DFT results

BaPbTa15O32 (space group R3) by r²SCAN -> calculated VBM–CBM gap 0.0 eV
Au2SnBi2 (space group P21/m), (010) surface, 8.6 Å film by r²SCAN -> calculated VBM–CBM gap 0.0 eV
Sc2Cu4AlGa5 (space group Cmmm) by HSE -> calculated VBM–CBM gap 0.0 eV
Na2Tl3Br5 (space group C2/m), (1 1 0)-oriented surface, 8.4 Å thick by GGA-PBEsol -> calculated VBM–CBM gap 3.0 eV
MoSn4S10 (space group C2/m), sheet, 1 ML by HISS (remark: doubtful) -> calculated VBM–CBM gap 1.2 eV
RhPd4Ni4, (100) film, ca. 8 Å thick, in the ordered crystal's own setting by BEEF-vdW -> calculated VBM–CBM gap 0.0 eV
Ti4AlSb, (110) film, ca. 10 Å thick, in the ordered crystal's own setting by HISS -> calculated VBM–CBM gap 0.0 eV
Ti2InN (space group P63/mmc), (10-10)-oriented surface, 5.3 Å thick by DFT-LDA -> calculated VBM–CBM gap 0.0 eV [observed: bulk Ti2InN (Cr2AlC type, P63/mmc): band gap 0 eV (a metal, no gap)]
Cd2Hg3S3Se2 (space group Imm2), (0 1 0)-oriented surface, 8.5 Å thick by HSE -> calculated VBM–CBM gap 1.6 eV
LaRhNiGa2 (space group P4/nmm) by r2SCAN+rVV10 -> calculated VBM–CBM gap 0.0 eV
delafossite AgAlO2 (space group R-3m) by HSE -> calculated VBM–CBM gap 2.8 eV [observed: band gap 3.2 eV (3-layer polytype, powder, diffuse reflectance)]
NaNiO2 (space group P21/c), (1 1 0)-oriented surface, 11.7 Å thick by HSEsol -> calculated VBM–CBM gap 1.7 eV